B2NP (space group #115), at 4 GPa by r2SCAN meta-GGA (remark: without LO-TO splitting) => highest zone-center phonon 935 cm⁻¹
SrZnSi2N4 (space group I-4) by PET-MAD-S 1.6 (machine-learned potential) => elastic constant C44 103.6 GPa, Poisson's ratio (Hill average) 0.295, longitudinal speed of sound in a polycrystal 7.385 km/s, transverse speed of sound in a polycrystal 3.982 km/s, elastic Debye temperature 581.1 K
IrCu8 (space group I4/mmm) by PET-OMat-S (machine-learned potential) => volume 12.2 Å³ per atom
MgAg2TiSe4 (space group I-4) by HSE06 hybrid DFT => formation energy -0.86 eV per atom
YCuP2 (space group I-4m2) by r2SCAN-L => density of states within about 0.2 eV of the Fermi level 0.230 states/eV per atom, mean Fermi velocity 4.513 10⁵ m/s
ordered ZrTa0.5Nb0.5O4F (space group #3), +2.25% biaxial strain in the (001) plane by DFT-LDA => computed smallest direct gap 3.220 eV
HfSe2 (hafnium diselenide) (space group #166), on the lattice of TiSe2 by r2SCAN+rVV10 => mean distance to the nearest neighbour 2.620 Å, mean distance from the Hf site to its 6 nearest neighbours 2.620 Å
ZnCdMgO3 (space group #156), -1.5% uniaxial strain along [1-100] by r2SCAN-L => energy relative to the unstrained cell 1.047 meV/atom, uniaxial stress, positive in tension -1.327 GPa
LiSO3F (lithium fluorosulfonate) (space group #12), -1.5% biaxial strain in the (001) plane by HSE06+D3(BJ) => volume 12.4 Å³ per atom; vs experiment: unstrained LiSO3F (C2/m): volume 13.50 Å³/atom (diffraction)
HfIn2N3 (space group #164) by r2SCAN meta-GGA => lowest optical phonon at the zone centre (negative if imaginary) 73.78 cm⁻¹
Ag2NiIr2 (space group #166) by DFT (PBEsol) => transverse speed of sound in a polycrystal 2.466 km/s, elastic Debye temperature 338.1 K
LuAlSi2 (space group P-3m1) by HSE06 hybrid DFT (remark: doubtful: it includes the strain energy of another functional's geometry) => formation energy -0.40 eV per atom